Au7Pt in Fm-3m by r²SCAN → density 19.00 g/cm³, mean distance to the nearest neighbour 2.897 Å, lattice constant a 8.195 Å, mean distance from the Au site to its 12 nearest neighbours 2.897 Å
PtAl7 in C2/m by EAM (force field) → volume 15.7 Å³ per atom
orthorhombic nickel monogermanide by GGA-PBEsol → lowest optical phonon at the zone centre (negative if imaginary) 105.3 cm⁻¹
La6AsP3Se2 in C2, +2.4% biaxial strain parallel to (100), zero out-of-plane strain by rev-vdW-DF2 → density of states within about 0.4 eV of the Fermi level 0.386 states/eV per atom
Y2SeS2 in C2/m by TASK → calculated band gap 2.47 eV
dilead trioxide in P21/c, under 12 GPa by GGA-PBEsol → volume 13.9 Å³ per atom [experimental value: Pb2O3 (P21/c) at ambient pressure: volume = 15.28 Å³/atom (diffraction)]
Hg5SSe4 in I-4 by r²SCAN (remark: without LO-TO splitting) → top optical phonon 241 cm⁻¹
W5MoSi2 in P-4m2 by PET-MAD-S 1.6 (machine-learned potential) → shear modulus (Hill average) 151.9 GPa, Young's modulus (Hill average) 378.0 GPa, elastic constant C11 503.3 GPa, elastic constant C12 117.1 GPa, elastic constant C13 119.7 GPa, elastic constant C33 494.4 GPa
Y2MnFe3Al4C2 in Fmmm by r²SCAN → bulk modulus 158 GPa
wakefieldite (yttrium vanadate), shear strain of +4.5% between the [001] and [100] directions by MACE-MPA-0+D3(BJ) (machine-learned potential) (remark: without LO-TO splitting) → top optical phonon 884 cm⁻¹ [experimental value: unstrained YVO4 (I41/amd): highest zone-centre phonon = 890 cm⁻¹ (spontaneous Raman)]
In2B2AsSb3 in P-4m2 by GGA-PBEsol → elastic constant C33 108.2 GPa, elastic constant C44 35.90 GPa, Poisson's ratio (Hill average) 0.319, Vickers hardness (empirical estimate) 4.240 GPa, longitudinal speed of sound in a polycrystal 4.196 km/s, transverse speed of sound in a polycrystal 2.164 km/s
Mg2Cd3Se5 in I-4m2, +1% biaxial strain parallel to (001), zero out-of-plane strain by PBEsol+D3 → energy relative to the unstrained cell 1.939 meV/atom, mean in-plane stress, positive in tension 1.138 GPa
AlB4N5 in I-4, +4.5% biaxial strain parallel to (001), zero out-of-plane strain by r²SCAN → mean distance to the nearest neighbour 1.644 Å, shortest distance from B to its first shell of neighbours 1.614 Å, longest distance from B to its first shell of neighbours 1.670 Å
m-hafnium dioxide by r²SCAN → lattice constant a 5.093 Å, lattice constant b 5.159 Å, lattice constant c 5.269 Å, density 10.24 g/cm³, mean distance to the nearest neighbour 2.066 Å, β of the conventional cell 99.48 ° [experimental value: a = 5.116, b = 5.172, c = 5.295 Å (on the paper's own axes), density = 10.108 g/cm³ (monoclinic, baddeleyite type, 298 K, X-ray density)]
In4AlAs3Sb2 in Cm by HSEsol+SOC → calculated band gap 0.20 eV
Y3GaAlN5 in I4mm by r2SCAN+rVV10 (remark: doubtful: it includes the strain energy of another functional's geometry) → energy of formation -1.33 eV per atom
Zr2NiSi2 in P4/mbm by PET-OMat-S (machine-learned potential) → energy of formation -0.82 eV per atom
Ta2MoCO2 in Pm by r2SCAN+D3(BJ) → volume 11.5 Å³ per atom
zirconium trisulphide in P21/m by DFT-LDA → volume 19.5 Å³ per atom
FeCo4Ge3 in P4/mmm by r²SCAN → volume 12.0 Å³ per atom
KLaTi2O6 in Imm2 by BEEF-vdW → mean electron mass 1.02 electron masses
Pb2Mn2S3Te in Pm by GGA-PBEsol (remark: not the ground state) → shear modulus (Hill average) 8.63 GPa, Young's modulus (Hill average) 24.21 GPa, largest spin moment on one atom 4.140 μB, Poisson's ratio (Hill average) 0.403, longitudinal speed of sound in a polycrystal 3.057 km/s, transverse speed of sound in a polycrystal 1.231 km/s
Ba3B2Sn3O12 in P-62m by r²SCAN → energy of formation -2.50 eV per atom
KAuC2 in P42/mmc, +2.4% biaxial strain in the (001) plane, other dimensions held by HISS → calculated band gap 3.46 eV
Sc8In2AlGa in Imm2 by HSE → volume 22.1 Å³ per atom
Cd2Hg3Te5 in R3m, -1% biaxial strain in the (0001) plane by HSE → calculated smallest direct gap 0.410 eV
Heusler HfPd2Sn, +1.6% (001) biaxial strain by DFT-LDA → volume 16.8 Å³ per atom
HgSbAs in P3m1 by HSE → volume 27.4 Å³ per atom
BaCu2GeS3Se in P1, +2% biaxial strain in the (100) plane, other dimensions held by PET-OMat-S (machine-learned potential) (remark: doubtful: the cells may differ in a second way, such as a distortion that only some of them made, so their differences needn't come from the stated change; without LO-TO splitting) → top optical phonon 349 cm⁻¹
Au3Pt in I4/mmm by PET-MAD-S 1.6 (machine-learned potential) → volume 17.2 Å³ per atom
MgPd2In3 in P6/mmm by GGA-PBEsol → volume 20.9 Å³ per atom
BaCaPbBi in Pmmm by HSE → bulk modulus 32 GPa